DFT results

Within PET-MAD-S 1.6 (machine-learned potential), Rb2FCl (P4/mmm) is found to have a V/N of 30 Å³/atom.
SnZnCo2 (P4/mmm) (spins ferromagnetic) was studied in GGA-PBEsol, where its V/N equals 13 Å³/atom.
Within LDA, RhFe3N (Pm-3m) is found to have a V/N of 10 Å³/atom.
Within GGA-PBEsol, HfTi7Si8 (Pm) is found to have a V/N of 15 Å³/atom.
SrHgPBr (Pmm2) (+2% uniaxial strain along [001]) was studied in PET-OMAD-S+D3(BJ) (machine-learned potential), where its V/N equals 27 Å³/atom.
PbCs2O3 (Cmcm) (+1% biaxial strain in the (001) plane) was studied in GGA-PBEsol, where its V/N equals 22 Å³/atom.
Within GGA-PBE, rock-salt KCl (Fm-3m) (-1.2% biaxial strain in the (001) plane) is found to have a V/N of 32 Å³/atom. When unstrained KCl (Fm-3m) is measured, the volume is 30.94 Å³/atom (diffraction).
ordered Cs0.5Na0.5Cl (R-3m) was studied in RPBE, where its V/N equals 35 Å³/atom.
Within GGA-PBEsol, Ni3Co4Mn (P-4m2) is found to have a V/N of 11 Å³/atom.
In2PBi (R3m) was studied in PET-MAD-S 1.6 (machine-learned potential), where its V/N equals 32 Å³/atom.
Within LDA, Al2InN3 (P3m1) (-3% biaxial strain in the (0001) plane) is found to have a V/N of 11 Å³/atom.
AlSc5Y2N8 (P4/mmm) was studied in GGA-PBEsol, where its V/N equals 12 Å³/atom.